DFT results

| formula | symmetry | case | method | result | expt. |
|---|---|---|---|---|---|
| UAs | Fm-3m | - | MACE-MPA-0 (machine-learned potential) | bulk modulus B 90 GPa | bulk modulus 90 GPa |
| monoclinic Co2Ir3W | C2/m, no. 12 | uniaxial strain ∥ [001]: -2.25%, transverse dimensions constant | PBEsol | D(E) averaged from about 0.2 eV below to about 0.2 eV above EF 1.135 states/eV per atom; near-EF spin polarization -19.90 %; largest local magnetic moment (spin contribution) 0.952 Bohr magnetons; E(ε) − E(0) 10.27 meV/atom; uniaxial normal stress (compression negative) -11.15 GPa | - |
| orthorhombic TiSSe | I2_12_12_1, no. 24 | +1% strain applied along the [010] axis | PBEsol | harmonic average of the effective mass of holes over crystal directions 0.780 mₑ; E(ε) − E(0) 0.002 meV/atom; uniaxial normal stress (compression negative) 0.153 GPa | - |
| tetragonal InPd6Mn | I4mm, no. 107 | - | r²SCAN | D(E) averaged from about 0.4 eV below to about 0.4 eV above EF 0.659 states/eV per atom; near-EF spin polarization -5.38 %; largest local magnetic moment (spin contribution) 4.150 Bohr magnetons | - |
| tetragonal Mn2MgB2 | I4/mmm, no. 139 | - | LDA (VWN) | net magnetic moment μ 0.2 μB/atom | - |
| hexagonal SrCl2 | P6_3/mmc, no. 194 | - | r²SCAN | E_form -2.7 eV per atom | SrCl2 (cubic, Fm-3m): formation enthalpy -828.9 kJ/mol, or -2.864 eV/atom (298 K) |
| tetragonal Al9NiRu2Nb4 | P4mm, no. 99 | - | revTPSS | D(E) averaged from about 0.4 eV below to about 0.4 eV above EF 0.677 states/eV per atom | - |
| orthorhombic MoTaAsSb | Imm2, no. 44 | - | PET-OMAD-S (machine-learned potential) | isotropic shear modulus μ (Hill approximation) 66.54 GPa; aggregate Young's modulus Y (VRH) 176.0 GPa; isotropic Poisson ratio (VRH) 0.322; longitudinal sound velocity vl (polycrystalline) 4.864 km/s; transverse sound velocity vt of the polycrystalline aggregate 2.490 km/s; elastic Debye temperature θD 315.0 K | - |
| tetragonal V2MgO4 | I4_1/amd, no. 141 | - | N12 | largest local magnetic moment (spin contribution) 1.532 Bohr magnetons | ordered moment 0.7 μB (for V, neutron diffraction) |
| rhombohedral HgPb3S2Se2 | R3m, no. 160 | - | LDA | theoretical energy gap 0.6 eV | - |
| cubic Ga4Co4Fe4NbTa3 | P-43m, no. 215 | - | r²SCAN | theoretical energy gap 0.0 eV | - |
| monoclinic C10H6O6 | C2/c, no. 15 | - | LDA | me* 3.65 mₑ | - |
| trigonal MoTi5 | P-3m1, no. 164 | - | MS0 | D(E) averaged from about 0.2 eV below to about 0.2 eV above EF 1.784 states/eV per atom | - |
| monoclinic ZnSn2Pb3Te6 | C2/m, no. 12 | - | MACE-MPA-0 (machine-learned potential) | wavenumber of the lowest-lying optical phonon at the Brillouin zone centre (negative if imaginary) -73.22 cm^-1 | - |
| Bi7SbS12 | Pm | - | rev-vdW-DF2 | E_form -0.5 eV per atom | - |
| rhombohedral ScNaSSe | R3m, no. 160 | - | TASK | harmonic average of the effective mass of holes over crystal directions 0.516 mₑ | - |